First-principles data

CuGaO2 (space group P3m1) (lattice parameters set to CuAlO2 values) was studied in PW91 (remark: doubtful), where its electronic density of states near the Fermi level (within about 0.2 eV) equals 0.296 states/eV per atom. ordered Sc0.5In0.5N (space group P4/mmm) (-3% axial strain in the [110] direction) was studied in r2SCAN, where its lowest zone-center optical phonon frequency (negative if imaginary) equals 153.0 cm⁻¹. Within PBEsol, PtTiN2 (space group R-3m) (pressure: 15 GPa) is found to have an electronic density of states near the Fermi level (within about 0.2 eV) of 0.676 states/eV per atom and a mean magnitude of the group velocity on the Fermi surface of 3.548 10⁵ m/s. Within MACE-MPA-0 (machine-learned potential), Ba4SrZr5O15 (space group Cmmm) (remark: without LO-TO splitting) is found to have a highest-frequency Γ mode without LO–TO splitting of 753 cm⁻¹. Ti3WGe3Si5 (space group P2) was studied in PET-OMAD-S (machine-learned potential), where its bulk elastic modulus equals 148 GPa. ordered Mg0.5Zn0.5O (space group P4/mmm) (biaxially strained by +2% in the (001) plane) was studied in r2SCAN, where its V/N equals 10 Å³ per atom. Sc2FeAlO6 (space group P4/mmm) (pressure: 12 GPa) was studied in revTPSS, where its electronic density of states near the Fermi level (within about 0.2 eV) equals 0.272 states/eV per atom, its spin polarization ratio near the Fermi energy equals -86.63 % and its largest atomic spin magnetic moment equals 0.968 μB. Within LAK, ordered Ni2Ge0.75Si0.25 (space group Pmm2) is found to have a theoretical VBM–CBM gap of 0.0 eV. ordered Ga0.5Al0.5N (space group Pmc21) (-3% axial strain in the [010] direction) was studied in PBEsol, where its low-frequency dielectric constant equals 9. Co3Ni2Si10 (space group R-3m) (-1% axial strain in the [1-100] direction) was studied in r2SCAN, where its lattice constant c equals 46.43 angstrom, its ρ equals 5.058 g cm⁻³, its average nearest-neighbor distance equals 2.275 angstrom, its shortest Co nearest-neighbour distance equals 2.241 angstrom, its longest Co–neighbour distance in the first coordination sphere equals 2.328 angstrom and its ⟨ε⊥⟩ equals 0.312 %. Within PBE, β-Sn3N4 (-1.5% axial strain in the [0001] direction) is found to have an a of 8.974 angstrom, a lattice constant c of 3.420 angstrom, a ρ of 5.738 g cm⁻³, an average nearest-neighbor distance of 2.047 angstrom, a shortest Sn nearest-neighbour distance of 2.047 angstrom and a longest Sn–neighbour distance in the first coordination sphere of 2.076 angstrom. In the lab, unstrained Sn3N4 (γ, spinel, Fd-3m) shows a density of 7.42 g/cm³. EuBi3 (space group P4/mmm) was studied in PBEsol (remark: doubtful), where its electronic density of states near the Fermi level (within about 0.4 eV) equals 1.121 states/eV per atom. Within HSE06@PBE, SnGe2SiO8 (space group C2/m) is found to have a theoretical minimum direct energy gap of 3.716 eV. Within MACE-MPA-0 (machine-learned potential), Pb2TiSnO6 (space group P4mm) (+2.4% biaxial strain in the (110) plane) is found to have a V/N of 14 Å³ per atom. Within PBEsol, hcp Zn (space group P63/mmc) is found to have an electronic density of states near the Fermi level (within about 0.2 eV) of 0.187 states/eV per atom and a mean magnitude of the group velocity on the Fermi surface of 14.86 10⁵ m/s. zinc-blende CdTe (space group F-43m) (-1% uniaxial strain along [001]) was studied in PBE (remark: without LO-TO splitting), where its highest-frequency Γ mode without LO–TO splitting equals 146 cm⁻¹. When unstrained CdTe (F-43m) is measured, the highest zone-centre phonon is 141 cm⁻¹ (Raman scattering). A sheet of SnGeS2Se2 was studied in HSE06 (remark: doubtful), where its E_vac − E_CBM equals 5.6 eV. Within LDA, ZnBC (space group P-6m2) is found to have an electronic density of states near the Fermi level (within about 0.2 eV) of 0.262 states/eV per atom and a mean magnitude of the group velocity on the Fermi surface of 9.572 10⁵ m/s. ordered ZnSe0.5Te0.5 (space group P3m1) (shear strain of +3% between the [1-100] and [0001] directions) was studied in MACE-MPA-0 (machine-learned potential), where its lowest zone-center optical phonon frequency (negative if imaginary) equals 45.89 cm⁻¹. WNbCN (space group R3m) was studied in vdW-DF, where its electronic density of states near the Fermi level (within about 0.2 eV) equals 0.376 states/eV per atom and its mean magnitude of the group velocity on the Fermi surface equals 5.704 10⁵ m/s. WNbS4 (space group C2/m) (pressure: 3 GPa) was studied in GFN1-xTB (tight binding), where its V/N equals 16 Å³ per atom. Within PBE, BaMoO2S (space group P4/mmm) (lattice parameters set to SrMoO2S values) is found to have an electronic density of states near the Fermi level (within about 0.2 eV) of 0.477 states/eV per atom. Within LDA, SnGeSi4 (space group P3m1) is found to have a lowest zone-center optical phonon frequency (negative if imaginary) of 62.31 cm⁻¹. VBrCl (space group Cm) was studied in r2SCAN+D3(BJ), where its largest atomic spin magnetic moment equals 2.422 μB.